{"compound": "rock-salt hafnium carbide", "method": "OFR2", "lattice constant a [Å]": 4.632, "measured": "a = 4.64 Å (powder, X-ray diffraction)"}
{"compound": "BaY2ZnO5", "space_group": "Pnma", "method": "RPBE", "lattice constant a [Å]": 12.524, "lattice constant b [Å]": 5.799, "lattice constant c [Å]": 7.224, "measured": "a = 12.324, b = 5.706, c = 7.068 Å (diffraction, on the paper's own axes)"}
{"compound": "Co2Al5", "space_group": "P63/mmc", "method": "revTPSS", "volume [Å³ per atom]": 13.4, "measured": "volume 13.67 Å³/atom (diffraction)"}
{"compound": "SrMg3SiN4", "space_group": "I41/a", "method": "BLYP", "computed least direct gap [eV]": 2.85}
{"compound": "EuMg2Sb2", "space_group": "P-3m1", "method": "revPBE", "energy of formation [eV per atom]": -0.74}
{"compound": "Pb7Bi4Se13", "space_group": "C2/m", "method": "PBEsol", "computed band gap [eV]": 0.42, "measured": "band gap 0.29 eV (monoclinic)"}
{"compound": "palmierite-type barium orthovanadate", "method": "LDA", "lattice constant a [Å]": 5.652, "lattice constant c [Å]": 20.977, "measured": "a = 5.773, c = 21.339 Å (diffraction)"}
{"compound": "YNiSb", "space_group": "F-43m", "method": "r²SCANh", "lattice constant a [Å]": 6.317, "measured": "a = 6.312 Å (diffraction)"}